{"formula": "fluorite CeO2", "experiment": "volume 13.19 Å³/atom (295 K, diffraction)", "xc": "PBE+D3", "volume per atom [Å3/atom]": 13.4}
{"formula": "Ni3Pd", "sg": "Fm-3m", "case": "at 2.5 GPa", "xc": "r2SCAN meta-GGA", "volume per atom [Å3/atom]": 11.7}
{"formula": "GaAlN2", "sg": "No. 156", "case": "ordering with P3m1 symmetry, 50% of pairs unlike", "xc": "DFT (PBE)", "volume per atom [Å3/atom]": 11.2}
{"formula": "Y2Cl3", "sg": "No. 12", "case": "+2.4% (001) biaxial strain", "xc": "PET-OMat-S+D3(BJ) (machine-learned potential)", "volume per atom [Å3/atom]": 26.3}
{"formula": "NbW2Mo", "sg": "P4mm", "xc": "DFT (PBE)", "volume per atom [Å3/atom]": 16.5}
{"formula": "ScInAl4N6", "sg": "No. 8", "case": "-3% (001) biaxial strain", "xc": "DFT (PBE)", "volume per atom [Å3/atom]": 11.5}
{"formula": "rock-salt GaSb", "xc": "PET-OMAD-S (machine-learned potential)", "volume per atom [Å3/atom]": 23.1}
{"formula": "wurtzite InP", "sg": "P63mc", "experiment": "InP (F-43m): volume 25.03 Å³/atom (diffraction)", "xc": "DFT (PBEsol)", "volume per atom [Å3/atom]": 25.4}
{"formula": "MnBiFe2O6", "sg": "No. 146", "case": "3 GPa", "xc": "MACE-MPA-0 (machine-learned potential)", "volume per atom [Å3/atom]": 11.9}
{"formula": "33R-SiC", "sg": "R3m", "experiment": "SiC (P3m1): volume 10.34 Å³/atom (diffraction)", "xc": "DFT (PBE)", "volume per atom [Å3/atom]": 10.5}
{"formula": "B3 BeSe", "xc": "RPBE", "volume per atom [Å3/atom]": 17.9}
{"formula": "MnFe", "sg": "P4/mmm", "xc": "PET-OMat-S (machine-learned potential)", "volume per atom [Å3/atom]": 11.1}
{"formula": "ScTaAg2Ga2", "sg": "No. 26", "xc": "MACE-MPA-0 (machine-learned potential)", "volume per atom [Å3/atom]": 17.8}
{"formula": "NiFe", "sg": "Pm-3m", "experiment": "NiFe (P4/mmm): volume 11.49 Å³/atom (diffraction)", "xc": "DFT (PBEsol)", "volume per atom [Å3/atom]": 11.0}
{"formula": "ScGe2SbSe5", "sg": "P3m1", "case": "-1.5% uniaxial strain along [1-100]", "xc": "DFT-LDA", "volume per atom [Å3/atom]": 22.8}
{"formula": "Be3ZnO3Se", "sg": "Pm", "xc": "DFT (PBE)", "volume per atom [Å3/atom]": 11.2}
{"formula": "Li2SbPO6", "sg": "R-3", "xc": "DFT (PBEsol)", "volume per atom [Å3/atom]": 8.8}
{"formula": "InAlSb2", "sg": "No. 156", "xc": "r²SCAN+D3(BJ)", "volume per atom [Å3/atom]": 31.6}
{"formula": "MgSiO3", "sg": "No. 8", "case": "10 GPa", "experiment": "MgSiO3 (Pbca) at ambient pressure: volume 10.39 Å³/atom (diffraction)", "xc": "r2SCAN meta-GGA", "volume per atom [Å3/atom]": 9.1}
{"formula": "NiMn", "sg": "No. 123", "case": "uniaxial strain ε = -1.5% along [001]", "experiment": "unstrained NiMn (P4/mmm): volume 11.89 Å³/atom (diffraction)", "xc": "DFT (PBEsol)", "volume per atom [Å3/atom]": 10.9}
{"formula": "PbTaO3", "sg": "No. 221", "case": "20 GPa", "xc": "SCAN", "volume per atom [Å3/atom]": 12.2}
{"formula": "CaTl2Si2", "sg": "No. 99", "xc": "DFT (PBE)", "volume per atom [Å3/atom]": 30.0}
{"formula": "Si2GeO6", "sg": "No. 5", "xc": "r2SCAN meta-GGA", "volume per atom [Å3/atom]": 12.9}
{"formula": "BaSrTi2O6", "sg": "No. 123", "case": "+2.4% (110) biaxial strain", "xc": "rigid-ion Morse (force field)", "volume per atom [Å3/atom]": 12.7}
{"formula": "Si2N2O", "sg": "No. 36", "case": "-3% (010) biaxial strain", "experiment": "unstrained Si2N2O (Cmc21): volume 11.82 Å³/atom (diffraction)", "xc": "DFT (PBEsol)", "volume per atom [Å3/atom]": 11.4}
{"formula": "Zn3S2Te", "sg": "No. 119", "case": "-4.5% (001) biaxial strain", "xc": "DFT-LDA", "volume per atom [Å3/atom]": 20.4}
{"formula": "SrRuSe3", "sg": "No. 221", "xc": "MS2", "volume per atom [Å3/atom]": 24.0}
{"formula": "SrAl2ZrO6", "sg": "No. 155", "case": "16 GPa", "xc": "MACE-MPA-0 (machine-learned potential)", "volume per atom [Å3/atom]": 9.7}
{"formula": "Tb2PdNi2", "sg": "P4/mbm", "xc": "DFT (PBE)", "volume per atom [Å3/atom]": 18.6}
{"formula": "Sn2GeSiO8", "sg": "No. 82", "xc": "SevenNet-l3i5+D3(BJ) (machine-learned potential)", "volume per atom [Å3/atom]": 10.3}
{"formula": "Sn3Ge", "sg": "No. 115", "case": "-2.4% (001) biaxial strain", "xc": "PET-OMAD-S (machine-learned potential)", "volume per atom [Å3/atom]": 30.9}
{"formula": "ZrMo2 Laves phase", "experiment": "volume 18.36 Å³/atom (diffraction)", "xc": "DFT (PBE)", "volume per atom [Å3/atom]": 18.3}